Simulation summary

## CaCu5-type SrPt<sub>5</sub>
r2SCAN+rVV10 results
volume: 18.4 Å³ per atom
experiment: volume 18.35 Å³/atom (diffraction)

## CaMg2Sb2 (P-3m1)
PBEsol, with the gap widened to HSE06's results
electronic permittivity with the gap widened to HSE06's: 9.6
static permittivity with the gap widened to HSE06's: 16.8

## Sc<sub>2</sub>NS (P6<sub>3</sub>/mmc, hexagonal)
DFT (r2SCAN) results
volume: 14.3 Å³ per atom

## Zr4TiN5 (R-3m)
DFT (r2SCAN) results
width of the clear window above the lowest plasmon: 0.00 eV
width of the hyperbolic range of photon energy: 0.00 eV
chroma C*: 16
lightness L*: 95
redness a*: -4
yellowness b*: 15